Simulation summary

DFT-r2SCAN gives Ni2O4Si spinel an atomic volume of 9 Å³/atom. As measured, Ni2O4Si (Fd-3m) has a volume of 9.30 Å³/atom (293 K, diffraction). r2SCAN, from the optical spectrum gives Ta6Zn7 (space group R-3m) a plasma frequency of the Drude term of 2.46 eV. DFT-r2SCAN gives Lu3Pd8Sb4 (space group Fm-3m) a bulk modulus B of 130 GPa. HSE06 with spin-orbit coupling predicts that orthorhombic Bi2O5Si (space group Cmc21) has a direct–fundamental bandgap difference ΔEg in HSE06 with SOC of 0.03 eV. DFT-r2SCAN predicts that Cr7Cs6Te10 (space group Amm2) has a G of 8 GPa and a Young's modulus E of 20 GPa. AMSET without the carriers' screening of phonons (r2SCAN's bands fitted to HSE06's, with spin-orbit coupling) gives Th3P4-type As4Th3 (temperature: 600, bands: hse06, carriers: holes, doping: 19) an AMSET thermopower at 600 K for 10¹⁹ cm⁻³ hole doping of 428 μV/K, a peak thermoelectric power factor (PF) for holes calculated with AMSET at 600 K of 49.6 μW/(cm K²), a doping-optimised p-type AMSET power factor along the most favourable axis at 600 K of 49.6 μW/(cm K²), a thermoelectric power factor (PF) anisotropy ratio, best/worst axis, with hole doping optimized for the best axis (AMSET, T = 600 K) of 1.0 and a figure of merit zT at 600 K and optimal hole doping, using an assumed value of κl of 1.40. DFT-r2SCAN gives MnP-type NiSi (space group Pnma) a bulk modulus B of 181 GPa. Measurements on it find a bulk modulus of 165 GPa (powder, 300 K, synchrotron X-ray diffraction in a diamond anvil cell). r2SCAN+D4 predicts that S5Sb4Te (space group Pmn21) has a ΔHf of -0.3 eV per atom. DFT-HSE06 predicts that Cl8HfZr (space group Cc) has a computed energy band gap of 4.1 eV. HSE06+D3 gives cyclodecasulfur (S) (space group C2/c) a computed energy band gap of 3.0 eV. In experiments on S (Fddd), the band gap is 2.65 eV (298 K). r2SCAN+rVV10 gives alpha-MoO3(100) (space group Pnma) an ionisation energy of 8.9 eV. Measurements on MoO3 (Pnma) find an ionisation energy of 9.5 eV. Meep, on r2SCAN+U with the gap of HSE06 gives Cu2CdO4 (space group I41/a) (gap: HSE06, wavelength: 313, period: 100, width: 30, height: 150) a wire grid polarizer contrast ratio at 313 nm of 39.1 dB and a wire-grid polarizer transmittance at 313 nm of 56 %. DFT-r2SCAN gives Mg5SiAs2 (space group R-3m) a G of 31 GPa and a Young's modulus E of 80 GPa. r2SCAN+U predicts that CuNaO2 (space group Pnnm) has a bulk modulus B of 74 GPa. r2SCAN, from the optical spectrum predicts that Se3Ta2Zn3 (space group Pmc21) (wavelength: 555, thickness: 200) has a plasma frequency of the Drude term of 1.85 eV. DFT-r2SCAN predicts that Ir2Sb2TaY(001) (space group I-42d) has a surface formation energy of 1.8 J m⁻². DFT-r2SCAN gives B2Be6S (space group Immm) a D_calc of 2.19 g/cm^3, an energy relative to the most stable decomposition products of 164 meV per atom, an energy of cohesion of 4.38 eV per atom and a Fermi-level density of states of 0.03 per eV per atom. DFT-r2SCAN gives Al3Mg(11-21) (space group P3m1) a surface formation energy of 0.9 J m⁻². r2SCAN+rVV10 gives H3Rh (space group P-3m1) a computed energy band gap of 0.0 eV. r2SCAN+rVV10 predicts that Ag2MgTe2(11-21) (space group P-3m1) (remark: perhaps lowered by a distortion) has a surface formation energy of 0.5 J m⁻². DFT-r2SCAN gives CSi2Te (space group P-421m) a ΔHf of -0.1 eV per atom. r2SCAN+U gives BiFeNaNbO6 (space group R3) a ΔHf of -2.1 eV per atom. the bands' velocities (r2SCAN, with PBEsol's spin-orbit correction) predicts that SbTc2Ti (space group Fm-3m) (spin-orbit: if heavy) has a r²SCAN intraband plasma frequency with spin-orbit coupling correction, if any of 4.24 eV. DFT-r2SCAN gives AlB2InO6 (space group R-3) an atomic volume of 9 Å³/atom. DFT-r2SCAN gives CuS (space group R-3m) a D_calc of 4.68 g/cm^3, an energy relative to the most stable decomposition products of -35 meV per atom, an energy of cohesion of 3.71 eV per atom and a Fermi-level density of states of 0.62 per eV per atom. Measurements on CuS (P63/mmc) find a cohesive energy of 670.2 kJ/mol (298.15 K, atomisation enthalpy at 298 K). Measurements on CuS (covellite, P63/mmc) find a density of 4.6 g/cm³. DFT-HSE06 predicts that O4SiZn2 (space group I-42d) (remark: or more) has a minimum vertical separation between the two lowest conduction bands near the CBM (HSE06) of 3 eV. r2SCAN+rVV10 gives C (space group Immm) a D_calc of 1.95 g/cm^3, an energy relative to the most stable decomposition products of 426 meV per atom and an energy of cohesion of 7.28 eV per atom. Measurements on C (Immm) find a density of 2.3 g/cm³ (3D-polymerized body-centred orthorhombic, phase C, polycrystal, quenched from 13 GPa, 670 K, X-ray density). Measurements on C (diamond, Fd-3m) find a cohesive energy of 7.411 eV per atom (heat of sublimation). DFT-r2SCAN predicts that δ-AuSn(10-10) (space group P63/mmc) has a work function φ of 4.3 eV. the Boltzmann equation for a metal (on r2SCAN's electron-phonon coupling, with PBEsol's spin-orbit correction) predicts that BTa (space group I41/amd) (spin-orbit: if heavy) has a phonon contribution to the electrical resistivity at 300 K of 15.97 μΩ·cm, an electrical resistivity due to phonon scattering at 300 K in the direction of highest conductivity (r²SCAN plus any spin-orbit coupling correction) of 15.66 μΩ·cm, a resistivity anisotropy ρ_max/ρ_min (r2SCAN, with any spin-orbit correction) of 1.03, a r2SCAN electron mean free path at 300 K, including any spin-orbit correction of 12.2 nm, a Drude relaxation time at 300 K (r2SCAN, with any spin-orbit correction) of 18.3 fs and a line resistivity at 8 nm linewidth and 300 K (square cross-section, r2SCAN with any spin-orbit coupling correction) of 31.8 μΩ·cm. When BTa (Cmcm) is measured, the resistivity is 100 μΩ cm (293 K). r2SCAN, averaged at 300 K, over all directions predicts that Li4TeO5 (space group I4/m) has an average effective mass of holes of 5.41 mₑ. Ziman's formula (on r2SCAN's electron-phonon coupling, with PBEsol's spin-orbit correction) gives ScHf2B2N2 (space group R-3m) (spin-orbit: if heavy) a relative increase in electron-phonon resistivity with temperature at 300 K in r²SCAN (spin-orbit correction included, if any) of 0.478 % per K. DFT-r2SCAN gives BaN6Ti5 (space group P4/nmm) a D_calc of 5.35 g/cm^3, an energy relative to the most stable decomposition products of 78 meV per atom, an energy of cohesion of 6.24 eV per atom and a Fermi-level density of states of 0.22 per eV per atom.